First-principles data

crystal  space group  system  method  remark  result  experimental value
Sr2HfTiO6  I4/m, No. 87  -  r2SCAN  doubtful  hole mass (harmonic mean over directions) 1.809 m_e  -
HfZrSiGeO8  I-4m2, No. 119  under uniaxial strain of -1.5% in the [110] direction  PBE  -  energy relative to the unstrained cell 1.244 meV/atom; uniaxial stress, positive in tension -2.148 GPa  -
Rb2SnCl6  Fm-3m  -  MACE-MPA-0+D3(BJ) (machine-learned potential)  -  volume 29 Å³/atom  volume 28.94 Å³/atom (diffraction)
GeSi5N8  Pm  +1.5% biaxial strain in the (001) plane  PBE  -  volume 11 Å³/atom  -
Sr2Zn4TlIn  R-3m, No. 166  -  PET-OMAD-S (machine-learned potential)  -  elastic constant C44 15.18 GPa; Poisson's ratio (Hill average) 0.328; longitudinal speed of sound in a polycrystal 2.957 km/s; transverse speed of sound in a polycrystal 1.496 km/s; elastic Debye temperature 177.9 K  -
WB4  Immm  +1.5% biaxial strain in the (001) plane, other dimensions held  MACE-MPA-0 (machine-learned potential)  -  energy relative to the unstrained cell 6.547 meV/atom; mean in-plane stress, positive in tension 7.967 GPa  -
SrLa2TiO6  R32, No. 155  -  AM05  -  volume 17 Å³/atom  -
β-iron monoboride  Pnma, No. 62  spins antiparallel between neighbouring (010) planes  r2SCAN  doubtful: it includes the strain energy of another functional's geometry  energy relative to the ferromagnetic start 78.03 meV per Fe atom  -
FeCoNiPb  F-43m, No. 216  -  PBE  -  density 11.04 g/cm³; mean distance to the nearest neighbour 2.649 Å; lattice constant a 6.118 Å; mean distance from the Ni site to its 8 nearest neighbours 2.649 Å  -
Y2InGa3N6  P31m, No. 157  -3% equibiaxial strain in (0001), other strain components zero  PBEsol  -  mean distance to the nearest neighbour 1.974 Å; shortest distance from Ga to its first shell of neighbours 1.892 Å; longest distance from Ga to its first shell of neighbours 2.010 Å  -
hexagonal close-packed strontium  -  -  CHGNet 0.3.0 (machine-learned potential)  without LO-TO splitting  highest zone-center phonon frequency 87 cm-1  -
AlVAs2I2  Amm2, No. 38  under uniaxial strain of -1.5% in the [100] direction  PBE+D3(BJ)  -  net magnetic moment 0.0 μB/atom  -
GeSi2O6  C222  +1.5% uniaxial strain along [010], other dimensions held  HSEsol  -  theoretical band gap 6.0 eV  -
KScO2  R-3m, No. 166  -  PBE  -  theoretical smallest direct gap 4.105 eV  -
Ag4AsF  R-3m, No. 166  2.5 GPa  PBE+D3(BJ)  -  volume 17 Å³/atom  -
rutile GeO2  P42/mnm  +2% biaxial strain in the (001) plane, other dimensions held  HSE06@PBE  -  theoretical band gap 2.6 eV  unstrained GeO2 (rutile, P42/mnm): band gap 4.68 eV (10 K, optical absorption)